Computed values

Within r²SCAN, the (11-20) surface plane of barium zirconium oxide (BaZrO3) in R-3c, rhombohedral (5.9 Å thin film) is found to have an electron affinity (EA) of 0.9 eV.

A Sc-for-Y substitution (Sc_Y) in yttrium platinum phosphide (YPtP) in P-6m2, hexagonal (substituted fraction x = 1/12) was studied in rMS-RPBEl, where its ΔE_sub equals 0.6 eV.

scandium indium titanium selenide (Sc3In3TiSe8) in R-3m, rhombohedral was studied in PET-OMat-S (machine-learned potential), where its polycrystalline shear modulus in the Voigt-Reuss-Hill approximation equals 22.61 GPa, its modulus of elasticity (Hill average) equals 55.93 GPa, its C11 equals 74.28 GPa, its C12 equals 19.59 GPa, its C13 equals 19.25 GPa and its C33 equals 56.33 GPa.

SrBeAsH in P3m1, trigonal was studied in LDA, where its harmonic mean of the directional hole effective masses equals 1.121 m_0.

An Au-for-Mo substitution (Au_Mo) in wolframite-type NiMoO4 (substituted fraction x = 1/4) was studied in TM (remark: not the ground state), where its theoretical energy separation between the highest filled and lowest empty states equals 0.084 eV.

Within HSE06, Ga5P3Sb2(100) in Imm2, orthorhombic (8.1 Å thin film) is found to have a surface energy σ of 0.6 J/m^2.

Sr3NBi(11-20) in P63/mmc, hexagonal (14.5 Å thin film) was studied in PBEsol+D3(BJ), where its theoretical bandgap energy equals 0.0 eV. Experimentally, bulk Sr3NBi (Pm-3m) has a band gap of 0.89 eV (powder, diffuse reflectance).

A sheet of MnPt2Se6 was studied in HSE06, where its theoretical maximum bandgap in the neighbourhood of the Fermi energy equals 0.815 eV, its theoretical energy separation between the highest filled and lowest empty states equals 0.815 eV and its maximum atom-resolved spin moment equals 3.745 μ_B.